* CaMgSiO4 olivine: LAK elastic constant C33 238 GPa, elastic constant C44 64.2 GPa, elastic constant C66 54.2 GPa
* YbAgGe (space group P-62m, #189): HSEsol volume per atom 20.6 Å³/atom; vs measured: volume = 19.81 Å³/atom (diffraction)
* Rb2CuVS4 (space group Fddd, #70): r2SCAN+rVV10 cohesion energy 4.09 eV/atom
* chalcopyrite ZnGeP2: AM05 lattice parameter a 5.433 Å, unit-cell parameter c 10.718 Å; vs measured: a = 5.465, c = 10.771 Å (chalcopyrite, 298 K)
* livingstonite HgSb4S8: r2SCAN+rVV10, corrected for spin-orbit coupling calculated bandgap energy 1.27 eV; vs measured: band gap = 1.6 eV (295 K, p-type)
* tetragonal LaC2: DFT-LDA formation energy -0.10 eV/atom; vs measured: formation enthalpy = -17 kcal/mol (298 K)
* Ba2CuTeO6 (space group C2/m, #12): r2SCAN+U volume per atom 14.2 Å³/atom; vs measured: Ba2CuTeO6 (I4/m): volume = 13.50 Å³/atom (diffraction)
* KV2O4(IO3)3 (space group Ima2, #46): DFT-LDA calculated bandgap energy 1.34 eV
* Rb5Li6B11O22 (space group C2, #5), on the r2SCAN structure: r2SCAN0 calculated direct gap E_g^dir 7.27 eV
* 8H hexagonal perovskite LiBa4Ta3O12: RPBE ε_∞ 4.55
* Sc5Pb3 (space group P6_3/mcm, #193): HSEsol volume per atom 23.5 Å³/atom; vs measured: volume = 23.90 Å³/atom (diffraction)
* body-centered orthorhombic BeH2: LAK volume per atom 8.1 Å³/atom; vs measured: volume = 8.09 Å³/atom (diffraction)
* CdSiP2 chalcopyrite: r2SCAN+D4 formation energy -0.29 eV/atom; vs measured: formation enthalpy = -108.8 kJ/mol
* orthorhombic SiS2: r2SCAN0 lattice parameter a 5.809 Å, b 9.921 Å, unit-cell parameter c 5.529 Å; vs measured: a = 5.564 Å (structure determination, on the paper's own axes)
* NdVO4 (space group I4_1/amd, #141): LAK volume per atom 14.8 Å³/atom; vs measured: volume = 14.39 Å³/atom (diffraction)
* δ-NbN: PBE+D3 formation energy -1.09 eV/atom; vs measured: NbN (phase not stated): formation enthalpy = -235.9 kJ/mol (298 K)